DFT results

Q: What does HSEsol give for hexagonal RbMgSb (P6₃/mmc, No. 194)?
A: The calculated band gap is 1.47 eV.

Task: estimate the r2SCAN meta-GGA result for Y2PtAs (Cmcm).
Answer: density 7.87 g/cm³, energy above competing phases 92 meV/atom, cohesive energy 5.69 eV/atom and states at Fermi level 0.62 per eV per atom

Q: What does harmonic phonons (r2SCAN+U, with PBEsol+U's Born charges) give for åkermanite-type Sr₂CoSi₂O₇?
A: The lowest optical phonon at Γ (negative if imaginary) by r2SCAN+U is 72 cm⁻¹, the highest phonon at Γ without the LO shift by r2SCAN+U is 1010 cm⁻¹, the lowest phonon among the waves that double the cell (negative if imaginary) by r2SCAN+U is 58 cm⁻¹, the most imaginary phonon (negative, or 0 if there is none) by r2SCAN+U is 0 cm⁻¹, the top of the phonon spectrum by r2SCAN+U is 1064 cm⁻¹ and the mean phonon frequency by r2SCAN+U is 415 cm⁻¹.

Q: What does DFT (PBE) give for orthorhombic ZrCuGe (Pnma, No. 62)?
A: The magnetic moment is 0.00 μB/atom.

Q: What does r2SCAN meta-GGA give for orthorhombic CsAlGeSi₄ (Ama2, No. 40)?
A: The shear modulus is 37 GPa and the Young's modulus is 94 GPa.

Task: estimate the diffusion Monte Carlo on cohesion (with LDA's fixed nodes, against r2SCAN+rVV10) result for monoclinic AsSeI (C2/m, No. 12).
Answer: correction by diffusion Monte Carlo to the cohesive energy -0.26 eV per atom

Task: estimate the r2SCAN meta-GGA result for tetragonal ThMnCoGe₂ (P4/nmm, No. 129).
Answer: magnetic moment 0.00 μB/atom

In the lab, Li2CO3 (C2/c) shows an optical gap of 7.5 eV (roughly, between 7.1 and 7.6 eV by the onset's assumed shape, at 295 K, by reflection electron energy loss spectroscopy).
Task: estimate the HSE06 hybrid DFT result for Li2CO3 (P63/mcm).
Answer: calculated band gap 5.79 eV

Q: What does r2SCAN+rVV10 give for orthorhombic Cs₂AuAs (Cmcm, No. 63)?
A: The calculated band gap is 0.98 eV.

Q: What does r2SCAN meta-GGA give for tetragonal Mn₂Co₃NiSi₂ (P4/nmm, No. 129)?
A: The largest atomic moment is 3.34 μB, the magnetisation is 1.36 T, the size of the spin polarisation at Fermi level is 55 % and the lead of parallel spins over the best other order is 28 meV per magnetic atom.

Task: estimate the r2SCAN meta-GGA result for cubic perovskite CsYbF₃ (Pm3̄m, No. 221).
Answer: density 6.23 g/cm³, energy above competing phases 4 meV/atom and cohesive energy 4.66 eV/atom

Task: estimate the r2SCAN meta-GGA result for monoclinic HfRu₅B (P2/m, No. 10) (spin polarization neglected).
Answer: volume 13.4 Å³/atom

Q: What does r2SCAN+U give for cubic Rb₂LiMoF₆ (Fm3̄m, No. 225) (remark: the magnetic order is undecided)?
A: The magnetic moment is 0.00 μB/atom.

Task: estimate the DFT (PBEsol) result for hexagonal ZrTi₅Al₃ (P6̄m2, No. 187).
Answer: magnetic moment 0.00 μB/atom

Q: What does r2SCAN+D4 give for monoclinic C₂O₂N₂S₂ (C2/c, No. 15) (anion: N)?
A: The energy of hydrolysis to NH3 is -0.64 eV per H₂O.

Task: estimate the DFT (PBE) result for orthorhombic Ag₅AsS₄ (Cmc2₁, No. 36).
Answer: formation energy -0.08 eV/atom